## zircon-type ScPO$_{4}$
PBE0 results
lattice parameter along the a axis: 6.598 Å
length of lattice vector c: 5.778 Å
measured: a = 6.578, c = 5.79 Å (tetragonal)

## LaAuSb$_{2}$ [No. 129]
LDA results
volume per atom: 24.7 Å³/atom
measured: volume = 25.66 Å³/atom (diffraction)

## tetragonal Pt$_{2}$Si
GGA-PBEsol results
formation energy per atom: -0.75 eV atom⁻¹
measured: formation enthalpy = -190 kJ/mol (298.15 K, calorimetry)

## chalcopyrite CdSiP$_{2}$
vdW-DF-cx results
volume per atom: 21.1 Å³/atom